First-principles data

Calculations on ordered Mg0.8Cd0.2O (space group C2/m, no. 12) with hybrid DFT (HSE06) yield a calculated least direct gap of 4.88 eV.
Calculations on Al1 Cu2 Ga1 Se4 (space group I-4, no. 82) with hybrid DFT (HSE06) yield a calculated least direct gap of 1.78 eV and a calculated band gap with spin-orbit coupling of 1.73 eV. When CuAl0.5Ga0.5Se2 (alloy) is measured, the band gap is 2.21 eV (single crystal, 10 K, from A exciton series, wavelength-modulated reflectivity).
With hybrid DFT (HSE06), we obtain for P1 Sr1 (space group P-62m, no. 189) a calculated least direct gap of 1.84 eV and a calculated band gap with spin-orbit coupling of 1.12 eV.
With hybrid DFT (HSE06), we obtain for Ba2NH (space group R-3m) a calculated least direct gap of 2.24 eV.
With hybrid DFT (HSE06), we obtain for Ca2 F1 P1 (space group R-3m, no. 166) a calculated least direct gap of 1.96 eV.
With hybrid DFT (HSE06), we obtain for Cu1 Ga1 Hg2 S4 (space group I-42m, no. 121) a calculated least direct gap of 1.03 eV and a calculated band gap with spin-orbit coupling of 1.02 eV.
Calculations on zinc-blende AlAs (space group F-43m) with hybrid DFT (HSE06) yield a calculated least direct gap of 2.93 eV. As measured, AlAs (F-43m) has a smallest direct gap of 3.13 eV (Γ point).
With hybrid DFT (HSE06), we obtain for Bi2Sn2Te2S3 (space group P-3m1) a calculated least direct gap of 0.41 eV and a calculated band gap with spin-orbit coupling of 0.08 eV.
With DFT (r2SCAN), we obtain for rutile MnO2 a calculated least direct gap of 1.07 eV. Experimentally, MnO2 (P42/mnm) has a band gap of 0.26 eV (β).
With hybrid DFT (HSE06), we obtain for B1 Ca2 F1 N2 (space group Pnma, no. 62) a calculated least direct gap of 4.13 eV.
Calculations on Ba1 F3 Li1 (space group Pm-3m, no. 221) with hybrid DFT (HSE06) yield a calculated least direct gap of 8.75 eV and a calculated band gap with spin-orbit coupling of 8.69 eV. In the lab, it shows an optical gap of 10.08 eV (single crystal, VUV absorption edge).
With hybrid DFT (HSE06), we obtain for Fe1 La3 Mn1 S7 (space group P6_3, no. 173) a calculated least direct gap of 2.33 eV.